First-principles data

At the GGA-PBEsol level, a neutral W-on-Ru antisite (site 1 of 3) in WMo2Ru5 in Fmm2 (32-atom cell, from the pure elements) shows a defect formation enthalpy ΔH_f of 0.87 eV.

At the GGA-PBEsol level, Ga substituting for Ge in GeSi12C in R3m (1 in 4) shows a DOS near E_F (about ±0.4 eV) of 0.096 states/eV per atom.

According to r²SCAN-L, Mg incorporated on the Ti sublattice (12-fold site) in Ti5Se4 in I4/m (1 in 15) has a DOS near E_F (about ±0.4 eV) of 0.750 states/eV per atom.

According to MACE-MPA-0 (machine-learned potential), Cu2BaO2 in I41/amd has a cell volume per atom of 16.9 Å³ per atom. In experiments on it, the volume is 16.48 Å³/atom (diffraction).